Simulation summary

| crystal | symmetry | case | expt. | functional | remark | result |
|---|---|---|---|---|---|---|
| orthorhombic NiSi (nickel monosilicide) | Pmmn | (100)-oriented surface, 5.9 Å thick | bulk NiSi (Pnma): band gap 0 eV (a metal, no gap) | r2SCAN | - | calculated bandgap 0.00 eV |
| rhombohedral Cr2Cl3Br3 | R3 | nanosheet, 2 monolayers | - | MS2 | doubtful | electron affinity χ 4.25 eV |
| SnSi2Ge3 | Imm2 | - | - | PBEsol | doubtful: the gap is so narrow that the bands may be inverted | hole conductivity effective mass (directional harmonic mean) 0.082 m0 |
| orthorhombic WTeMo2O12 | Imm2 | - | - | r2SCAN | doubtful | hole conductivity effective mass (directional harmonic mean) 1.582 m0 |
| tetragonal barium hafnium lead oxide Ba3HfPb2O9 | P4/mmm | neutral Hf on the Ba site (Hf_Ba) (site 2 of 2), 30-site supercell | - | PBE | - | N(E) within ~0.4 eV of EF 0.110 states/eV per atom |
| monoclinic HfZr3Ge2Si6 | C2 | - | - | PET-OMat-S (machine-learned potential) | - | bulk modulus 119 GPa |
| rhombohedral Cd5SSe2Te2(11-20) surface | R3m | 4.5 Å thick | - | PBE+D3 | doubtful: it includes the strain energy of another functional's geometry | E_surf 0.33 J m⁻² |
| monoclinic Pd3PtGe2Si2 | Cm | - | - | LDA | - | average nearest-neighbor distance around Pd (CN = 10) 2.668 Å; average nearest-neighbor distance around Pt (CN = 10) 2.675 Å |
| Co3Cu2 | Immm | (001) surface, 6.1 Å film | - | LDA | - | magnetization M 1.02 μB/atom |
| Ga3PAs2 | Imm2 | (010) surface, 5.9 Å film | - | PBEsol | - | electron affinity χ 4.93 eV |
| rhombohedral Li4NI | R-3m | Ni atom occupying a Li lattice site (Ni_Li) (4-fold site), dopant: Ni, 25% | - | HSE06 | doubtful | calculated largest eigenvalue gap in the neighborhood of the Fermi level 1.382 eV |
| triclinic hafnium zirconium titanium oxide HfZrTi2O8 | P1 | - | - | PBE | - | heat of formation -3.26 eV/atom |
| Zn2Cd2Se2STe | Pmm2 | - | - | PBE | - | me* 0.08 m0 |
| orthorhombic tantalum niobium oxide TaNb3O8(010) surface | Cmmm | 7.0 Å thick | - | PBEsol | - | E_surf 1.06 J m⁻² |
| SnSSe | - | neutral Sn vacancy (next to 4 S and 2 Se) in a sheet, 27-atom cell, from the pure elements | - | PBEsol | - | formation energy 3.38 eV |
| monoclinic GeSi7 | C2/m | neutral Ge monovacancy (V_Ge), in the germanium-rich limit, using a cell of 32 atoms | - | LAK | doubtful: it includes the strain energy of another functional's geometry | formation energy 3.53 eV |
| monoclinic scandium aluminum nitride Sc2AlN3 | P2/m | neutral H in an interstitial position (H_i), relative to the pure elements, supercell of 24 atoms | - | PBE | - | formation energy 1.16 eV |
| 6R-calcium disilicide(11-20) surface | - | 7.8 Å thick | - | PET-OMat-S (machine-learned potential) | - | E_surf 0.87 J m⁻² |
| hexagonal titanium tungsten nitride TiWN2(11-20) surface | P-6m2 | 8.5 Å thick | - | PBEsol | - | average nearest-neighbor distance 2.072 Å; vertical distance between the film's topmost and bottommost nuclei 7.006 Å; closest atom–atom distance 1.985 Å |
| monoclinic Al4GeO8(001) surface | C2/m | 7.6 Å thick | - | HSE06@PBE | - | electron affinity χ 4.53 eV |
| trigonal TaWS2Se2 | P3m1 | I atom occupying a Se lattice site (I_Se) (next to 3 W), 1 out of 8 | - | rVV10 | doubtful: the cells may differ in a second way, such as a distortion that only some of them made, so their differences needn't come from the stated change | N(E) within ~0.4 eV of EF 0.409 states/eV per atom |
| hexagonal tantalum tungsten nitride TaWN2(11-20) surface | P-6m2 | 5.8 Å thick | - | PBE | - | average nearest-neighbor distance 2.096 Å; vertical distance between the film's topmost and bottommost nuclei 4.225 Å; closest atom–atom distance 2.040 Å |
| monoclinic RuCoGeSi | P21 | - | - | MACE-MPA-0 (machine-learned potential) | - | lowest optical-branch frequency at the BZ center (negative for an imaginary mode) 130.4 cm-1 |
| LaY | R-3m | - | - | PET-OMat-S (machine-learned potential) | - | average volume per atom 34.5 A^3/atom |